First-principles data

* HfAuZn [P-6m2]: LDA ΔHf -0.5 eV per atom
* Ti3Mo2Cu [P4/mmm]: r2SCAN density 7.209 g cm⁻³, mean nearest-neighbor separation 2.685 Å, unit-cell parameter a 3.176 Å, cell length c 9.114 Å, average distance from the Cu site to its 14 nearest neighbors 2.887 Å
* TaPtRhZn [I-4m2]: PBEsol electron-phonon resistivity at 300 K 26 uOhm cm
* Ag3NiAl4 [P4/mmm]: MACE-MPA-0 (machine-learned potential) volume per atom 15 Å³/atom
* scheelite-type RbTcO4: PBEsol volume per atom 18 Å³/atom; vs experimental value: volume = 18.70 Å³/atom (diffraction)
* LaTiCu2Ga [I-4m2]: vdW-DF-cx D(E) averaged from about 0.2 eV below to about 0.2 eV above EF 0.859 states/eV per atom
* CdHgZn3S3Te2 [Cm]: r2SCAN (remark: without LO-TO splitting) highest phonon wavenumber at q = 0 (without LO–TO splitting) 311 cm⁻¹
* CuAl2-type CuIn2 [I4/mcm]: HSE06 lowest q = 0 optical phonon frequency ν_opt (minus sign if imaginary) 68.47 cm⁻¹
* GeSc2STe3 [R3m], +1% biaxial strain in the (0001) plane: HSE06 calculated VBM–CBM gap 0.0 eV
* La2Rh3Au [R-3m]: optB86b-vdW ΔHf -0.7 eV per atom
* LiZnPO4 [I-4], +0.5% uniaxial strain along [100]: HSE06 calculated lowest direct bandgap 7.154 eV
* LiSrP [P-6m2], -1.2% biaxial strain in the (11-20) plane: CHGNet 0.3.0 (machine-learned potential) lowest q = 0 optical phonon frequency ν_opt (minus sign if imaginary) 117.9 cm⁻¹